Calculated properties

1. orthorhombic Cs2Ba3(P2O7)2 [P212121, No. 19]: BLYP atomic volume 19.2 Å3/atom; vs experiment: volume = 17.60 Å³/atom (296 K, diffraction)
2. Mn3O4 [I41/amd]: BLYP top Γ-point phonon frequency ν_max with the long-range dipole-dipole (LO-TO) correction 608 cm-1
3. Ta2AlC MAX phase [P63/mmc, No. 194]: BLYP (remark: the same as without the splitting, since it is a metal in BLYP) top Γ-point phonon frequency ν_max with the long-range dipole-dipole (LO-TO) correction 617 cm-1
4. GdFeO3 [Pnma]: HSE06 hybrid DFT spin moment at the Gd site 6.87 μ_B, spin moment at the Fe site 3.98 μ_B
5. beta-PdH: r²SCAN0 modulus of elasticity in shear (isotropic) 42.6 GPa, effective isotropic Young modulus Y 119 GPa, polycrystalline Poisson's ratio ν 0.398, C11 222 GPa, C12 182 GPa, C13 182 GPa
6. C15 TaCo2: vdW-DF-cx spin moment at the Co site 0.32 μ_B
7. iridarsenite (IrAs2) [P21/c, No. 14], r2SCAN-optimized structure: PBEsol with its own U and V calculated band gap E_g 0.55 eV; vs experiment: optical gap = 1.0 eV (300 K, direct, approximate)
8. zinc-blende GaN: BLYP length of lattice vector a 4.596 Å; vs experiment: a = 4.5 Å (zincblende, 298 K)
9. FeB-type LaSi: rev-vdW-DF2 ΔH_f -0.75 eV/atom; vs experiment: formation enthalpy = -130 kJ/mol (298 K)
10. monoclinic MnPS3 [C2/m, No. 12]: revTPSS (remark: it relaxed far from the starting structure; in its own antiferromagnetic order) total magnetic moment per atom 0.00 μB/atom
11. Li2GeO3 [Cmc21], on the r2SCAN+D4 structure: r2SCAN meta-GGA optical permittivity ε_opt 2.87
12. tetragonal Cu2ZnSnS4 [I-4, No. 82]: HSE06, corrected for spin-orbit coupling calculated minimum direct energy gap 1.43 eV
13. Fe3Si [Fm-3m]: optB88-vdW C33 292 GPa, C44 137 GPa, C66 137 GPa; vs experiment: C44 = 135 GPa (single crystal, 293 K, ultrasonic)
14. NdPO4 [P21/c]: HSE06+D3 atomic volume 12.0 Å3/atom; vs experiment: volume = 12.14 Å³/atom (diffraction)
15. spodumene (LiAlSi2O6): revPBE+D3 calculated minimum direct energy gap 5.81 eV
16. hexagonal Hf5Sn3 [P63/mcm, No. 193]: RPBE ΔH_f -0.34 eV/atom